DFT results

Crystal  Space group  System  Functional  Remark  Volume [Å^3/atom]  experiment
LiHfPd$_2$  No. 225  -  DFT (PBEsol)  -  15.6  -
Fe5Co2Ni  Cmm2  +2% uniaxial strain along [100]  PET-OMat-S (machine-learned potential)  -  11.4  -
TaVIr$_{10}$  No. 44  +3.6% equibiaxial strain in (001)  PET-OMat-S (machine-learned potential)  -  15.3  -
CO$_2$  No. 136  -  HSE06+D3  doubtful: two programs disagree under rVV10  15.2  CO2 (Pa-3): volume 14.82 Å³/atom (150 K, diffraction)
Ta$_6$CrOsRu$_4$  No. 71  at p = 3 GPa  hybrid DFT (HSE06)  -  15.3  -
HfPt2Se6  C2/m  -  rev-vdW-DF2  -  23.4  -
CrMoRu$_6$  No. 187  -  DFT (PBEsol)  -  13.3  -
YSiO  No. 166  -  DFT (PBEsol)  -  16.8  -
V$_3$Co$_4$Ge$_4$  No. 71  -  DFT (r2SCAN)  -  12.8  -
MgCoCuZn  No. 47  -  SevenNet-l3i5 (machine-learned potential)  -  13.4  -
gamma-Si$_3$N$_4$  -  uniaxial strain ε = +1.6% along [110]  DFT (PBEsol)  -  8.4  unstrained Si3N4 (P63/m): volume 10.39 Å³/atom (200 K, diffraction)
MgTiCdGa  No. 47  -1.5% equibiaxial strain in (010)  DFT (PBEsol)  -  17.1  -